With r2SCAN+U+rVV10, we obtain for Cl5 Cs2 V1 (P4/mmm) a V/N of 32.3 Å^3/atom.

Calculations on InNbO3 (R3) with DFT-r2SCAN yield a computed band gap Eg of 0.37 eV.

Experiment gives BaCa(CO3)2 (barytocalcite, P21/m) a density of 3.71 g/cm³. Calculations on barium calcium carbonate (R3̄c) with DFT-r2SCAN yield a mass per unit volume of 3.48 g cm⁻³, a decomposition energy ΔEd (compound minus competing phases) of 17 meV per atom and an E_coh of 6.07 eV atom⁻¹.

With r2SCAN+U+rVV10, we obtain for Hg2 I6 Mn1 (P4₂/nmc) a mass per unit volume of 5.64 g cm⁻³ and a decomposition energy ΔEd (compound minus competing phases) of 23 meV per atom.

Calculations on Fe1 N2 Ni1 Sr2 (P4₂/mnm) with DFT-r2SCAN yield a net spin moment of 0.00 μB per atom.

Experimentally, TlCl (Pm-3m) has a volume of 29.68 Å³/atom (diffraction). Calculations on thallium(I) chloride (P6₃/mmc) with DFT-r2SCAN yield a V/N of 32.9 Å^3/atom.

Calculations on Li1 O4 Ru1 (C2/m) with a learned potential, on a structure that the potential relaxed and DFT didn't yield a MLIP-relaxed volume (no DFT relaxation) of 10.17 Å^3/atom, an E_f (MLIP energy and geometry, not DFT-relaxed) of -0.949 eV atom⁻¹ and a MLIP energy above competing phases (MLIP-relaxed structure, no DFT relaxation) of 208 meV per atom.

Calculations on Cr3 Mn1 Na1 S6 (C2) with DFT-r2SCAN yield a ΔHf of -1.12 eV atom⁻¹.

With DFT-r2SCAN, we obtain for Ho3Au4Sb4 (I-42m) (remark: 4f moments left out) a net spin moment of 0.00 μB per atom.

With DFT-PBEsol, we obtain for As2 Sb2 Th1 U1 (I4/mmm) a PBEsol band gap excluding f states (at the Hubbard-I valence) of 0.0 eV.

Calculations on Ge8 Si1 Sn1 (I4̄) with DFT-r2SCAN yield a V/N of 23.6 Å^3/atom.

With r2SCAN+U, we obtain for manganese(III) arsenate (C2/c) a ΔHf of -1.68 eV atom⁻¹.

With DFT-r2SCAN, we obtain for As2 Pr2 Ti1 Zr1 (P4̄m2) (remark: 4f moments left out) a maximum local magnetic moment of 0.35 μB, a volume magnetization μ0M of 0.02 T, an abs(P(EF)) of 0.0 % and an energy gain of the FM state over the most stable alternative spin configuration of 114 meV per magnetic atom.

With DFT-r2SCAN, we obtain for Na2Cu5S5 (R3m) a mass per unit volume of 4.18 g cm⁻³, a decomposition energy ΔEd (compound minus competing phases) of 32 meV per atom, an E_coh of 3.58 eV atom⁻¹ and a density of states at the Fermi energy of 0.56 per eV per atom.

With r2SCAN+rVV10, we obtain for F6 Pu1 Rb2 (R3̄m) (remark: the magnetic order is undecided) a net spin moment of 0.44 μB per atom.

Calculations on Mo1 Nb1 O6 Sr2 (I4/m) with DFT-HSE06 yield a ΔHf of -2.74 eV atom⁻¹.

Calculations on cesium hexafluoroantimonate (P6₃mc) with DFT-PBE yield a computed band gap Eg of 5.44 eV.

Calculations on Co2 Cs1 Fe1 O6 (I4̄2d) with r2SCAN+U yield a V/N of 20.5 Å^3/atom.

With DFT-r2SCAN, we obtain for Cr1 Li1 O6 Ti2 (R3) a ΔHf of -2.96 eV atom⁻¹.

Calculations on Fe3 Mn1 P2 Zr1 (Pmn2₁) with DFT-r2SCAN yield a computed band gap Eg of 0.00 eV.

Calculations on Cs1 S2 Sn1 (C2) with DFT-HSE06 yield a computed direct band gap of 2.72 eV.

Calculations on MnRuF8 (C2221) with r2SCAN+U yield a ΔHf of -2.19 eV atom⁻¹.

With r2SCAN+U, we obtain for Cr1 O5 Sr3 (Pmmm) (remark: the magnetic order is undecided) a maximum local magnetic moment of 1.66 μB, a volume magnetization μ0M of 0.00 T, an abs(P(EF)) of 0.0 % and an energy gain of the FM state over the most stable alternative spin configuration of -2 meV per magnetic atom.

With r2SCAN+U, with Eu²⁺ and U = 5 eV, we obtain for europium(II) bromide (Fm3̄m) a r2SCAN+U band gap including 4f electrons of 3.50 eV.